Calculations on Mg₄Nb₄FeRu₃Ni₄ (P4̄3m, #215) with PBEsol yield a volume of 14 Å3/atom.
With r2SCAN, we obtain for NiGaSe₂ (Pmm2, #25) a volume of 21 Å3/atom.
Calculations on Pb₃SnSeTe₂S (Fmm2, #42) with PBEsol yield a volume of 30 Å3/atom.
Calculations on LaCdPS (R-3m) with r2SCAN yield a volume of 25 Å3/atom.
With PBEsol, we obtain for MgSnCSe (Pmm2, #25) a volume of 21 Å3/atom.
Calculations on LaVNO (P4/mmm, #123) with HSE06 yield a volume of 15 Å3/atom.
With PET-OMat-S (machine-learned potential), we obtain for PdIn2F5 (P4/mmm) (+1% biaxial strain in the (001) plane) a volume of 20 Å3/atom.
With LDA, we obtain for ZrTiSe4 (P2/m) a volume of 22 Å3/atom. Measurements on it find a volume of 23.13 Å³/atom (diffraction).
With r²SCAN+rVV10, we obtain for alpha-molybdenum ditelluride (-0.75% biaxial strain in the (11-20) plane) a volume of 25 Å3/atom. In experiments on unstrained MoTe2 (P63/mmc), the volume is 24.96 Å³/atom (diffraction).
Calculations on ZrMoSi (Pnma, #62) (+1% biaxial strain in the (100) plane) with GAM yield a volume of 16 Å3/atom.
With rVV10, we obtain for CH₃GeNO (Pnma, #62) (at 4 GPa) a volume of 10 Å3/atom.
Calculations on NaCl-type gallium antimonide with HSE06 yield a volume of 24 Å3/atom.
With MACE-MPA-0+D3(BJ) (machine-learned potential), we obtain for Ga4Se3S (P63mc) (-1.2% uniaxial strain along [1-100]) a volume of 24 Å3/atom.
Calculations on Ti3Te (Pm-3n) with r2SCAN yield a volume of 17 Å3/atom.
Calculations on MgTi2O4 (Cmcm) (+1.5% biaxial strain in the (001) plane) with PBEsol yield a volume of 10 Å3/atom.
With LDA, we obtain for gallium dibromide (C2/m, #12) a volume of 29 Å3/atom.